Computed values

When CdMgO6Zn4 (#8) is calculated with r²SCAN (remark: doubtful: it includes the strain energy of another functional's geometry), the enthalpy of formation is -1.74 eV atom⁻¹.
We ran GGA-PBEsol on CoFe2Pd (#123) and found that its density ρ is 9.487 g/cm³, its mean NN distance is 2.479 Å, its a-axis length is 2.695 Å, its unit-cell edge length c is 6.676 Å and its Pd-site bond length averaged over the 14 nearest neighbours is 2.762 Å.
When hexagonal InNi2 (#194) is calculated with GGA-PBEsol (remark: doubtful), the DOS near E_F (about ±0.2 eV) is 0.634 states/eV per atom.
We ran PET-OMAD-S (machine-learned potential) on Br2IRbSr (#123) and found that its lowest zone-centre optic mode frequency (negative when imaginary) is -41.14 cm-1.
When AlInPAs (R3m) (+0.8% biaxial strain in the (11-20) plane) is calculated with GFN1-xTB (tight binding), the strain energy is 0.777 meV/atom and the mean biaxial stress (tension positive) is 0.763 GPa.
We ran PBE+D4 on BAlAsBi (P3m1) and found that its enthalpy of formation is 0.23 eV atom⁻¹.
We ran GGA-PBE on Pt4GeSi (C2/m) and found that its DOS near E_F (about ±0.2 eV) is 0.251 states/eV per atom.
We ran PET-MAD-S 1.6 (machine-learned potential) on Sb3Th5 (#193) (pressure: 8 GPa) and found that its volume per atom is 27.0 Å^3/atom.
We ran GGA-PBE on N8PbSi5 (#166) (biaxially strained by +0.75% in the (0001) plane) and found that its strain perpendicular to the (0001) plane is -0.281 %.
When RuCoPdNi (Pmmm) (+1.5% biaxial strain in the (001) plane) is calculated with GGA-PBE, the longest center-to-vertex distance in the Ni coordination polyhedron is 2.709 Å and the strain perpendicular to the (001) plane is -1.459 %.
When a two-dimensional crystal of OSn is calculated with GGA-PBEsol, the valence band maximum below the vacuum level is 5.43 eV.
When Bi3SbSe3Te3 (R3m) is calculated with r²SCAN+D4, the volume per atom is 31.6 Å^3/atom.
When Ag3Br2I (#187) is calculated with GGA-PBEsol (remark: without LO-TO splitting), the maximum zone-center phonon frequency (no LO-TO splitting) is 141 cm-1.
When B2 CuTi (starting from the CsCl-type structure) is calculated with BLYP, the DOS near E_F (about ±0.2 eV) is 1.882 states/eV per atom and the mean Fermi velocity ⟨v_F⟩ is 1.958 10⁵ m/s.
We ran PBE+D3(BJ) on CuPt-type As2GaIn (biaxially strained by +2% in the (0001) plane) (remark: without LO-TO splitting) and found that its maximum zone-center phonon frequency (no LO-TO splitting) is 246 cm-1.
We ran PW91 on Si3Sn (#156) (biaxially strained by -0.8% in the (0001) plane) and found that its volume per atom is 24.1 Å^3/atom.
When MoS2Te2W (#187) (biaxially strained by -0.75% in the (0001) plane) is calculated with mBJ, the calculated band-gap energy is 0.00 eV.
When Ga3InSe4 (#156) (at the lattice parameters of InGa3S4) is calculated with PBE+D3(BJ), the mean NN distance is 2.459 Å and the Se-site bond length averaged over the 3 nearest neighbours is 2.468 Å.
We ran GGA-PBEsol on SnSiO4 (I41md) and found that its hole conductivity effective mass (directional harmonic mean) is 1.363 m₀.
As measured, unstrained O2Si (P3121) has a volume of 12.58 Å³/atom (diffraction). We ran PET-MAD-S 1.6 (machine-learned potential) on O2Si (#46) (biaxially strained by -1.6% in the (001) plane) and found that its volume per atom is 17.2 Å^3/atom.
When AgAuPd6Sn4 (#12) is calculated with GGA-PBEsol, the enthalpy of formation is -0.45 eV atom⁻¹.
We ran r²SCAN on PdCu3InBi (P-6m2) (at 2 GPa) and found that its a-axis length is 4.558 Å, its unit-cell edge length c is 5.582 Å, its density ρ is 10.27 g/cm³, its mean NN distance is 2.598 Å, its shortest bond length from Bi to its first coordination sphere is 2.632 Å and its longest center-to-vertex distance in the Bi coordination polyhedron is 3.042 Å.
When HgTe5Zn4 (#82) is calculated with Stillinger-Weber (force field), the C44 is 21.86 GPa, the Poisson's ratio (Voigt–Reuss–Hill average) is 0.334, the isotropic aggregate V_P is 3.491 km s⁻¹, the polycrystalline transverse sound velocity is 1.744 km s⁻¹ and the Debye temperature (elastic) is 188.8 K.
As measured, SnSSe (alloy, P-3m1) has a band gap of 1.59 eV (nanostructure, diffuse reflectance). We ran GW (G₀W₀@PBE) on SnSSe (P3m1) and found that its calculated band-gap energy is 1.17 eV.
We ran GGA-PBE on BaO6SrZr2 (#38) (biaxially strained by -1.5% in the (001) plane) and found that its calculated band-gap energy is 3.34 eV.
We ran GGA-PBE on Hg5Se2Te3 (#160) (biaxially strained by +3% in the (001) plane) and found that its unit-cell edge length c is 54.99 Å, its density ρ is 7.198 g/cm³, its mean NN distance is 2.798 Å, its shortest bond length from Te to its first coordination sphere is 2.866 Å, its longest center-to-vertex distance in the Te coordination polyhedron is 2.893 Å and its strain perpendicular to the (001) plane is -2.204 %.
We ran MS2 on a sheet of In3GaSe3S (+0.75% biaxial strain in its plane) and found that its valence band maximum below the vacuum level is 6.11 eV.
When MgSe2Zn (#156) (uniaxially strained by +2.25% along [11-20], zero transverse strain) is calculated with HSE06@PBE, the calculated band-gap energy is 2.35 eV.
We ran HSE06 on a two-dimensional crystal of S5Se3Sn4 (remark: doubtful) and found that its electron affinity χ is 4.95 eV.
When Al3LaPd (#107) is calculated with PET-MAD-S 1.6 (machine-learned potential), the B_0 is 77 GPa.
When HfO4Sn (#65) is calculated with PET-OMAD-S (machine-learned potential), the volume per atom is 12.3 Å^3/atom.
Measurements on O5Ta2 (Pmmm) find a volume of 12.73 Å³/atom (diffraction). When O5Ta2 (#139) is calculated with SevenNet-0+D3(BJ) (machine-learned potential), the volume per atom is 19.1 Å^3/atom.